Simulation summary

hexagonal lithium peroxide (LiO) [P6̄m2]
functional: SCAN
volume: 8.1 A^3/atom
observed: LiO (P63/mmc): volume 8.47 Å³/atom (diffraction)

trigonal GaAl₅PAs₅ [P3m1], +2.4% biaxial strain in the (0001) plane, other dimensions held
functional: HSE
calculated minimum vertical band gap: 1.812 eV

orthorhombic MgSc₃O [Pmmm]
functional: r²SCAN
density of electronic states g(E) within roughly 0.2 eV on either side of the Fermi level: 0.664 states/eV per atom
direction-averaged Drude plasma frequency: 3.144 eV
orientation-averaged ρλ product: 17.51 10⁻¹⁶ Ω m²

NbTa [Cmmm]
functional: r²SCAN
electron-phonon coupling strength λ: 1.256
electronic mean free path ℓ at 300 K: 2.667 nm
observed: NbTa (alloy, Im-3m): electron–phonon coupling constant 0.78 (by McMillan's formula, from measured Tc and Debye temperature)

HfZrSc2Ga4Sb4 [I4mm]
functional: LDA
density of electronic states g(E) within roughly 0.4 eV on either side of the Fermi level: 0.534 states/eV per atom

tetragonal MgAl₂GeN₄ [I4̄2m]
functional: vdW-DF-cx
calculated bandgap: 3.26 eV

trigonal In₂Ga₅AlN₈ [P3m1]
functional: MS0
enthalpy of formation: -0.44 eV/atom

hcp rhodium, at 8 GPa
functional: GGA-PBEsol
basal-plane resistivity due to electron-phonon scattering at 300 K: 8.259 μΩ-cm
c-axis resistivity due to electron-phonon scattering at 300 K: 5.394 μΩ-cm
electron-phonon coupling strength λ: 0.442
electronic mean free path ℓ at 300 K: 6.006 nm
observed: Rh (Fm-3m) at ambient pressure: resistivity 4.7 μΩ cm (293 K, pure, annealed), electron–phonon coupling constant 0.27 (empirical, from tunnelling, Tc and specific heat); Rh (fcc, Fm-3m) at ambient pressure: resistivity 4.3 μΩ cm (273 K)

In3AsS2Se4 [Cm]
functional: r2SCAN+SOC
calculated minimum vertical band gap: 0.753 eV

tetragonal Ge₅SSe₂Te₂ [I4mm]
functional: r²SCAN
harmonic mean of the directional hole effective masses: 0.094 m_0

trigonal InAl₃Sb₂P₂ [P3m1]
functional: LDA
remark: doubtful: the gap is so narrow that the bands may be crossed or inverted
calculated bandgap: 0.12 eV

tetragonal In₄AlSb₅ [I4̄m2]
functional: PET-OMat-S (machine-learned potential)
enthalpy of formation: -0.11 eV/atom

orthorhombic Y₂Mn₄SnSi₃ [Amm2]
functional: GGA-PBEsol
volume: 16.3 A^3/atom

tetragonal ZrVGe [P4/nmm]
functional: OFR2
calculated bandgap: 0.00 eV

CaSnSeO6 [P312]
functional: GGA-PBEsol
B0: 108 GPa

tetragonal Sc₂Zr₂CoNiZn₂ [I4mm], at 4 GPa
functional: r²SCAN
unit cell dimension a: 4.502 Å
unit-cell edge length c: 13.01 Å
density ρ: 6.557 g/cc
mean nearest-neighbour (NN) spacing: 2.720 Å
distance from nickel to the closest atom in its first coordination shell: 2.700 Å
longest Ni bond length in the first coordination shell: 2.747 Å

rhombohedral In₃AlSe₆ [R3], +1.5% biaxial strain in the (0001) plane, other dimensions held
functional: SevenNet-0 (machine-learned potential)
lowest q = 0 optical phonon frequency ν_opt (minus sign if imaginary): 17.06 cm⁻¹

tetragonal Sc₁₀CuAu [I4/mmm]
functional: r²SCAN
volume: 23.1 A^3/atom

orthorhombic Ga₃Al₂P₃Sb₂ [Imm2], -1% biaxial strain in the (001) plane
functional: rev-vdW-DF2
calculated minimum vertical band gap: 0.397 eV

tetragonal B₅N₄As [I4̄m2]
functional: GFN1-xTB (tight binding)
volume: 7.3 A^3/atom

hexagonal LuIr [P6₃/mmc], -1.2% uniaxial strain along [0001]
functional: HSE
volume: 21.5 A^3/atom
observed: unstrained LuIr (Pm-3m): volume 18.50 Å³/atom (diffraction)

orthorhombic Nb₂MoAl₉ [Fmmm]
functional: BLYP
remark: doubtful: it includes the strain energy of another functional's geometry
enthalpy of formation: -0.36 eV/atom

Dion–Jacobson phase CsSr₂Nb₃O₁₀
functional: GGA-PBEsol
volume: 14.8 A^3/atom
observed: volume 14.71 Å³/atom (diffraction)

Heusler Ni₂ZnGe
functional: r²SCAN
unit cell dimension a: 5.736 Å
density ρ: 8.988 g/cc
mean nearest-neighbour (NN) spacing: 2.484 Å

tetragonal BePbN₂ [I4̄2d]
functional: r²SCAN
calculated bandgap: 0.49 eV

trigonal BaCe₂Se₃ [P3̄m1]
functional: MACE-MPA-0 (machine-learned potential)
modulus of rigidity (Hill average): 31.10 GPa
isotropic Young's modulus in the Voigt–Reuss–Hill (VRH) scheme: 78.00 GPa
single-crystal elastic constant C11: 90.47 GPa
single-crystal elastic constant C12: 24.28 GPa
single-crystal elastic constant C13: 40.99 GPa
single-crystal elastic constant C33: 82.83 GPa

monoclinic MgZnCdSe₃ [P2₁]
functional: GGA-PBEsol
B0: 54 GPa

tetragonal HgGaAlTe₄ [I4̄]
functional: r2SCAN+D3(BJ)
εs: 12.7

rhombohedral Ga₂Al₃Sb₅ [R3m]
functional: r²SCAN
density ρ: 4.712 g/cc
mean nearest-neighbour (NN) spacing: 2.664 Å
unit cell dimension a: 4.358 Å
unit-cell edge length c: 53.30 Å
mean distance between the antimony site and the 4 closest atoms: 2.668 Å

trigonal AlAsSiS [P3m1], on the lattice of AlPSiS
functional: PBEsol+D3
calculated bandgap: 0.76 eV

tetragonal TiNbO₄ [I4̄m2]
functional: GGA-PBEsol
density of electronic states g(E) within roughly 0.2 eV on either side of the Fermi level: 0.613 states/eV per atom
degree of spin polarisation around EF: 53.56 %
maximum site-projected spin moment: 0.338 Bohr magnetons

rhombohedral Pb₅SeTe₄ [R3m]
functional: GGA-PBEsol
remark: doubtful
average high-frequency dielectric constant: 9.096
zero-frequency electronic refractive index (directional average): 3.016